Computed values

Q: What does r²SCAN+rVV10 give for Cs₂SnGeS₄ [P2₁/c, no. 14]?
A: The magnetic moment is 0.00 Bohr magnetons per atom.

Q: What does hybrid DFT (HSE06) give for Ca3TeO6 [P21/c]?
A: The calculated Eg (direct) is 5.74 eV and the calculated band gap with SOC is 5.46 eV.

Q: What does HSE06+D3 give for InSbO₃ [Pnma, no. 62]?
A: The formation energy is -1.41 eV per atom.

Q: What does PBEsol ΔSCF, scaled to measurement give for CaGd₂Al₄SiO₁₂ [I4₁/acd, no. 142] (site: Ca)?
A: The first 4f-to-5d absorption energy E_abs of Ce(III) is 2.57 eV and the emission energy Eem of the 5d → 4f transition of Ce³⁺ is 2.28 eV.

Task: estimate the DFT (r2SCAN) result for NaMoO3 [Pnma].
Answer: crystal density 4.90 g/cm3, energy above the convex hull of competing phases 6 meV per atom, cohesive energy Ec 5.24 eV per atom and density of states at the Fermi level 0.23 per eV per atom

Task: estimate the hybrid DFT (HSE06) result for Sr₂C₃ [C2/m, no. 12].
Answer: calculated Eg (direct) 1.71 eV and calculated band gap with SOC 1.63 eV

Task: estimate the r²SCAN+rVV10 result for CsY₂Zr₂NbN₆ [P-3m1, no. 164].
Answer: bulk modulus B 167 GPa

Task: estimate the r²SCAN+rVV10 result for CsPtGa₂ [R-3m, no. 166].
Answer: average volume per atom 27.0 Å³ per atom

Q: What does hybrid DFT (HSE06) give for GdBiTaV₅O₁₈ [P1, no. 1]?
A: The calculated Eg (direct) is 3.98 eV.

Q: What does hybrid DFT (HSE06) give for Ruddlesden-Popper Sr2ZrO4 [I4/mmm]?
A: The calculated Eg (direct) is 4.95 eV and the calculated band gap with SOC is 4.73 eV.

Q: What does r²SCAN+rVV10 give for Mo₃Ga₃Si₂As (20-1) [C2, no. 5]?
A: The surface energy γ is 1.95 J m-2.

Task: estimate the r²SCAN+rVV10 result for Ba3AlHO4 [I4/mcm].
Answer: magnetic moment 0.00 Bohr magnetons per atom